compound & symmetry & functional & volume [Å³ per atom] & experimental value \\
\hline
CsHoSiS4 & No. 19 & r²SCAN+rVV10 & 26.2 & volume 26.58 Å³/atom (diffraction) \\